Computed values

Calculations on NbW$_{3}$S$_{7}$Se (P3m1) (ε$_{biax}$ = -1% in the (0001) plane) with r2SCAN+D3(BJ) yield an a-axis length of 3.191 Å, a unit cell dimension c of 24.87 Å, a ρ of 7.176 g/cm3, an average distance from each atom to its closest neighbor of 2.424 Å, a minimum first-shell distance around S of 2.400 Å and a longest S bond length in the first coordination shell of 2.440 Å.
Calculations on rock-salt AgF (Fm-3m) with PBEsol yield an a-axis length of 4.880 Å, a ρ of 7.253 g/cm3, an average distance from each atom to its closest neighbor of 2.440 Å, a minimum first-shell distance around F of 2.440 Å and a longest F bond length in the first coordination shell of 2.440 Å. In the lab, it shows a = 4.92 Å (rocksalt, 298 K) and a density of 7.076 g/cm³ (293 K).
Calculations on Ta$_{5}$Zr$_{2}$C$_{7}$ (C2/m) (uniaxial [001] strain of +1.6%) with PBEsol yield an a-axis length of 10.51 Å, a b lattice parameter of 3.173 Å, a unit cell dimension c of 9.689 Å, a ρ of 12.10 g/cm3, an average distance from each atom to its closest neighbor of 2.229 Å and a minimum first-shell distance around Zr of 2.289 Å.
Calculations on Mo4S5Se3 (P3m1) (-1.2% biaxial strain in the (0001) plane) with PBE+D3(BJ) yield an a-axis length of 3.157 Å, a unit cell dimension c of 24.75 Å, a ρ of 6.070 g/cm3, an average distance from each atom to its closest neighbor of 2.425 Å, a minimum first-shell distance around Se of 2.514 Å and a longest Se bond length in the first coordination shell of 2.515 Å.
Calculations on Zr$_{5}$SrBa$_{4}$O$_{15}$ (Cmmm) (ε$_{biax}$ = +0.75% in the (001) plane) with PBE yield an a-axis length of 6.009 Å, a b lattice parameter of 30.03 Å, a unit cell dimension c of 4.200 Å, a ρ of 5.842 g/cm3, an average distance from each atom to its closest neighbor of 2.284 Å and a minimum first-shell distance around Zr of 2.100 Å.
With r2SCAN, we obtain for O3-CrKS$_{2}$ (ε$_{biax}$ = -2.4% in the (0001) plane) an a-axis length of 3.560 Å, a unit cell dimension c of 21.57 Å, a ρ of 3.265 g/cm3, an average distance from each atom to its closest neighbor of 2.592 Å, a minimum first-shell distance around K of 3.088 Å and a longest K bond length in the first coordination shell of 3.088 Å. Experimentally, unstrained CrKS2 (F5_1, R-3m) has a = 3.602, c = 21.15 Å.
Calculations on Cu$_{5}$W (P6$_{3}$22) (P = 9 GPa) with r2SCAN yield an a-axis length of 4.407 Å, a unit cell dimension c of 8.443 Å, a ρ of 11.73 g/cm3, an average distance from each atom to its closest neighbor of 2.527 Å, a minimum first-shell distance around W of 2.545 Å and a longest W bond length in the first coordination shell of 2.577 Å.
With PBE+D3(BJ), we obtain for ZrPtSe4 (P2/c) an a-axis length of 5.924 Å, a b lattice parameter of 7.137 Å, a unit cell dimension c of 6.397 Å, a ρ of 7.400 g/cm3, an average distance from each atom to its closest neighbor of 2.567 Å and an interaxial angle β in the conventional cell of 92.17 °.
With PBEsol, we obtain for ZnSiO$_{3}$ (Ibam) (ε$_{biax}$ = +3% in the (001) plane) an a-axis length of 9.653 Å, a b lattice parameter of 11.28 Å, a unit cell dimension c of 5.383 Å, a ρ of 3.206 g/cm3, an average distance from each atom to its closest neighbor of 1.707 Å and a minimum first-shell distance around O of 1.642 Å. In experiments on unstrained ZnSiO3 (amorphous), the density is 3.86 g/cm³ (glass).
Calculations on Sn$_{3}$Si$_{5}$C$_{4}$Ge$_{4}$ (Pm) with PBEsol yield an a-axis length of 5.554 Å, a b lattice parameter of 3.141 Å, a unit cell dimension c of 15.53 Å, a ρ of 5.180 g/cm3, an average distance from each atom to its closest neighbor of 2.106 Å and an interaxial angle β in the conventional cell of 98.75 °.
Calculations on FeMoCa$_{2}$Si$_{2}$ (P$\bar{4}$m2) (P = 3 GPa) with PBEsol yield an a-axis length of 3.886 Å, a unit cell dimension c of 7.424 Å, a ρ of 4.268 g/cm3, an average distance from each atom to its closest neighbor of 2.625 Å, a minimum first-shell distance around Ca of 2.928 Å and a longest Ca bond length in the first coordination shell of 3.200 Å.
With r2SCAN, we obtain for NbHf$_{5}$N$_{6}$ (P$\bar{3}$m1) an a-axis length of 3.181 Å, a unit cell dimension c of 15.57 Å, a ρ of 13.02 g/cm3, an average distance from each atom to its closest neighbor of 2.237 Å, a minimum first-shell distance around N of 2.200 Å and a longest N bond length in the first coordination shell of 2.265 Å.
Calculations on gamma-InSe (R3m) (+0.75% uniaxial strain along [11-20]) with PBE+D3(BJ) yield an a-axis length of 4.038 Å, a unit cell dimension c of 24.85 Å, a ρ of 5.474 g/cm3, an average distance from each atom to its closest neighbor of 2.661 Å, a minimum first-shell distance around In of 2.660 Å and a longest In bond length in the first coordination shell of 2.794 Å. In the lab, unstrained InSe (rhombohedral, R3m) shows a = 4.005, c = 24.96 Å (X-ray diffraction) and a density of 5.53 g/cm³.
With PBEsol, we obtain for KScZr2O6 (Pmm2) (at 12 GPa) an a-axis length of 3.364 Å, a b lattice parameter of 7.778 Å, a unit cell dimension c of 4.889 Å, a ρ of 4.705 g/cm3, an average distance from each atom to its closest neighbor of 2.038 Å and a minimum first-shell distance around Zr of 1.932 Å.
With PBE, we obtain for CaBeTiPb2 (P4/nmm) an a-axis length of 4.494 Å, a unit cell dimension c of 11.74 Å, a ρ of 7.164 g/cm3 and an average distance from each atom to its closest neighbor of 2.789 Å.
With PBE, we obtain for cubic ZrO$_{2}$ an a-axis length of 5.118 Å, a ρ of 6.104 g/cm3, an average distance from each atom to its closest neighbor of 2.216 Å, a minimum first-shell distance around O of 2.216 Å and a longest O bond length in the first coordination shell of 2.216 Å. When it is measured, a = 5.27 Å (cubic fluorite, high-temperature phase) and the density is 5.89 g/cm³ (cubic, single crystal).
Calculations on Al$_{6}$NbTa (C2/m) (P = 8 GPa) with PBEsol yield an a-axis length of 9.184 Å, a b lattice parameter of 3.761 Å, a unit cell dimension c of 7.523 Å, a ρ of 6.104 g/cm3 and an average distance from each atom to its closest neighbor of 2.658 Å.
With PBE, we obtain for Zn4S2SeTe (P3m1) (P3m1 order with 40% unlike pairs) an a-axis length of 4.030 Å, a unit cell dimension c of 13.24 Å, a ρ of 4.748 g/cm3 and an average distance from each atom to its closest neighbor of 2.416 Å.
With PBE, we obtain for VTiSi$_{2}$ (Cmmm) an a-axis length of 3.480 Å, a b lattice parameter of 4.270 Å, a unit cell dimension c of 7.470 Å, a ρ of 4.637 g/cm3 and an average distance from each atom to its closest neighbor of 2.527 Å.
Calculations on rhombohedral In$_{2}$O$_{3}$ with PBE yield an a-axis length of 5.581 Å, a unit cell dimension c of 14.77 Å, a ρ of 6.945 g/cm3, an average distance from each atom to its closest neighbor of 2.158 Å, a minimum first-shell distance around O of 2.158 Å and a longest O bond length in the first coordination shell of 2.289 Å. Experimentally, In2O3 (R-3c) has a = 5.487, c = 14.51 Å (α, corundum) and a density of 7.3115 g/cm³ (α, corundum).
Calculations on In$_{2}$KCP (P4mm) with r2SCAN yield an a-axis length of 4.305 Å, a unit cell dimension c of 6.898 Å, a ρ of 4.049 g/cm3, an average distance from each atom to its closest neighbor of 2.499 Å, a minimum first-shell distance around P of 2.702 Å and a longest P bond length in the first coordination shell of 2.702 Å.
With PBEsol, we obtain for millerite (NiS) (R3m) (-2% biaxial strain in the (0001) plane) an a-axis length of 9.225 Å, a unit cell dimension c of 3.142 Å, a ρ of 5.856 g/cm3, an average distance from each atom to its closest neighbor of 2.171 Å, a minimum first-shell distance around Ni of 2.171 Å and a longest Ni bond length in the first coordination shell of 2.450 Å. Experimentally, unstrained NiS (millerite, R3m) has a = 9.612 Å and a density of 5.5 g/cm³ (given as specific gravity).
Calculations on CoTa$_{2}$ (I4/mcm) (ε$_{biax}$ = +2% in the (001) plane) with PBE yield an a-axis length of 6.248 Å, a unit cell dimension c of 4.897 Å, a ρ of 14.62 g/cm3, an average distance from each atom to its closest neighbor of 2.580 Å, a minimum first-shell distance around Co of 2.448 Å and a longest Co bond length in the first coordination shell of 2.646 Å. When unstrained CoTa2 (I4/mcm) is measured, a = 6.116, c = 4.969 Å (diffraction).
Calculations on a sheet of GeSe with PBEsol yield an a-axis length of 3.945 Å, a b lattice parameter of 4.049 Å, an average distance from each atom to its closest neighbor of 2.504 Å and a thickness excluding van der Waals radii of 2.648 Å.
With PBE, we obtain for Cr$_{3}$P (I$\bar{4}$2m) (ε$_{biax}$ = -3% in the (110) plane) an a-axis length of 9.021 Å, a unit cell dimension c of 4.350 Å, a ρ of 7.026 g/cm3, an average distance from each atom to its closest neighbor of 2.263 Å, a minimum first-shell distance around Cr of 2.217 Å and a longest Cr bond length in the first coordination shell of 2.961 Å. In the lab, unstrained Cr3P (tetragonal, I-4) shows a density of 6.2 g/cm³.
With PBEsol, we obtain for TaTiBa$_{2}$O$_{6}$ (P4/mmm) an a-axis length of 4.033 Å, a unit cell dimension c of 8.074 Å, a ρ of 7.581 g/cm3, an average distance from each atom to its closest neighbor of 2.165 Å, a minimum first-shell distance around Ta of 2.002 Å and a longest Ta bond length in the first coordination shell of 2.016 Å.
With PBEsol, we obtain for AgCu2In (P3m1) an a-axis length of 2.918 Å, a unit cell dimension c of 8.528 Å, a ρ of 9.233 g/cm3 and an average distance from each atom to its closest neighbor of 2.590 Å.
Calculations on Ni$_{3}$Pd$_{3}$FeMn (P4mm) (ε$_{biax}$ = -0.5% in the (001) plane) with PBEsol yield an a-axis length of 3.707 Å, a unit cell dimension c of 7.264 Å, a ρ of 10.09 g/cm3, an average distance from each atom to its closest neighbor of 2.514 Å, a minimum first-shell distance around Ni of 2.428 Å and a longest Ni bond length in the first coordination shell of 2.621 Å.
Calculations on MgZn2S2Se (Imm2) with PBEsol yield an a-axis length of 3.900 Å, a b lattice parameter of 11.84 Å, a unit cell dimension c of 5.542 Å, a ρ of 3.870 g/cm3 and an average distance from each atom to its closest neighbor of 2.362 Å.
Calculations on BiSb$_{3}$S$_{2}$Te$_{4}$ (Cm) (uniaxial [100] strain of +1.6%) with PBE+D3(BJ) yield an a-axis length of 19.84 Å, a b lattice parameter of 4.161 Å, a unit cell dimension c of 7.185 Å, a ρ of 6.492 g/cm3, an average distance from each atom to its closest neighbor of 2.889 Å and a minimum first-shell distance around Bi of 3.021 Å.
Calculations on diamond (C) (P = 6 GPa) with r2SCAN yield an a-axis length of 3.548 Å, a ρ of 3.573 g/cm3, an average distance from each atom to its closest neighbor of 1.536 Å, a minimum first-shell distance around C of 1.536 Å, a longest C bond length in the first coordination shell of 1.536 Å and a volumetric strain of -1.294 %. As measured, C (cubic, Fd-3m) at ambient pressure has a density of 3.51 g/cm³. As measured, C (diamond, Fd-3m) has a = 3.567 Å (298 K, recovered after high-pressure laser heating, powder XRD).
With r2SCAN+D3(BJ), we obtain for BaO (P4/nmm) (remark: doubtful) an a-axis length of 4.650 Å and a unit cell dimension c of 3.687 Å.